Simulation summary

* aluminium antimonide (P63/mmc): r²SCAN volume 23 Å^3/atom [experiment: AlSb (F-43m): volume 28.86 Å³/atom (diffraction)]
* RhFeSrP2 (I-4m2): optB88-vdW volume 18 Å^3/atom
* titanium monosulphide (P63/mmc): SevenNet-0 (machine-learned potential) volume 15 Å^3/atom [experiment: volume 15.18 Å³/atom (diffraction)]
* Sc3N2S (Immm): SOGGA11 volume 14 Å^3/atom
* AlCoBa2 (R3m): BEEF-vdW volume 36 Å^3/atom
* Y2BiSbO8 (Cmmm): LDA volume 13 Å^3/atom
* ordered Rb0.5K0.5HI2 (I222): optB88-vdW volume 36 Å^3/atom
* beta-Ga2Se3 (Cc), +1.6% biaxial strain in the (001) plane: GGA-PBEsol volume 25 Å^3/atom [experiment: unstrained Ga2Se3 (Cc): volume 24.56 Å³/atom (diffraction)]
* In2AlY3O9 (Cc): GGA-PBEsol volume 13 Å^3/atom
* chalcopyrite cadmium silicon diphosphide: PET-OMat-S (machine-learned potential) volume 22 Å^3/atom
* Hf2CN4 (P-3m1), uniaxially strained by +2% along [0001]: LDA volume 12 Å^3/atom
* AlCaF6 (Fm-3m): TPSS volume 17 Å^3/atom